Task: estimate the PET-MAD-S 1.6 (machine-learned potential) result for Zn3Cd4SeTe6 [Cm] (remark: without LO-TO splitting).
Answer: highest zone-center phonon frequency 201 cm-1

Task: estimate the PET-OMat-S (machine-learned potential) result for TlRbSn2I6 [P4/mmm] (remark: without LO-TO splitting).
Answer: highest zone-center phonon frequency 111 cm-1

Task: estimate the MACE-MPA-0 (machine-learned potential) result for rhombohedral Ag₂Li₃Cl₄Br [R3m] (remark: without LO-TO splitting).
Answer: highest zone-center phonon frequency 397 cm-1

Q: What does PBE give for cubic ordered Sc₀.₂₅Al₀.₇₅N [P4̄3m] (in the unit cell of GaAl₃N₄) (remark: without LO-TO splitting)?
A: The highest zone-center phonon frequency is 740 cm-1.

Task: estimate the PET-OMat-S (machine-learned potential) result for trigonal Ni₂In₃ [P3̄m1] ((0001)-plane biaxial strain: -1%) (remark: without LO-TO splitting).
Answer: highest zone-center phonon frequency 205 cm-1

Q: What does MACE-MPA-0 (machine-learned potential) give for rhombohedral Ti₅C₂N₃ [R3̄m] (remark: without LO-TO splitting)?
A: The highest zone-center phonon frequency is 646 cm-1.

As measured, unstrained BN (hexagonal layered (h-BN), P63/mmc) has a highest zone-centre phonon of 1365 cm⁻¹ (powder, Raman spectroscopy).
Task: estimate the rev-vdW-DF2 result for h-BN (+0.8% uniaxial deformation along [11̄00]) (remark: without LO-TO splitting).
Answer: highest zone-center phonon frequency 1335 cm-1

Q: What does MACE-MPA-0+D3(BJ) (machine-learned potential) give for orthorhombic AlB₅N₄P₂ [Amm2] (remark: without LO-TO splitting)?
A: The highest zone-center phonon frequency is 1397 cm-1.

Q: What does Stillinger-Weber (force field) give for trigonal ordered HgS₀.₅Te₀.₅ [P3m1] (remark: without LO-TO splitting)?
A: The highest zone-center phonon frequency is 329 cm-1.

Task: estimate the MACE-MPA-0 (machine-learned potential) result for Li2PbO2 [P212121] (remark: without LO-TO splitting).
Answer: highest zone-center phonon frequency 576 cm-1

Q: What does LDA give for monoclinic CuScCl₂Br₂ [Cm] (remark: without LO-TO splitting)?
A: The highest zone-center phonon frequency is 327 cm-1.

Q: What does PBEsol give for trigonal GeC [P3m1] (remark: without LO-TO splitting)?
A: The highest zone-center phonon frequency is 769 cm-1.

Task: estimate the PBEsol result for trigonal ordered Sc₀.₅Al₀.₅N [P3m1] (remark: without LO-TO splitting).
Answer: highest zone-center phonon frequency 659 cm-1

Measurements on unstrained TiO2 (rutile, P42/mnm) find a highest zone-centre phonon of 826 cm⁻¹ (Raman).
Task: estimate the PBEsol result for trigonal TiO₂ [P3₁21] (in the unit cell of SnO₂) (remark: without LO-TO splitting).
Answer: highest zone-center phonon frequency 936 cm-1

Task: estimate the r2SCAN result for trigonal ordered In₀.₅Ga₀.₅AsN₂ [P3m1] (remark: without LO-TO splitting).
Answer: highest zone-center phonon frequency 634 cm-1

Q: What does PET-MAD-S 1.6+D3(BJ) (machine-learned potential) give for orthorhombic AuBiF₄ [Cmmm] (remark: without LO-TO splitting)?
A: The highest zone-center phonon frequency is 431 cm-1.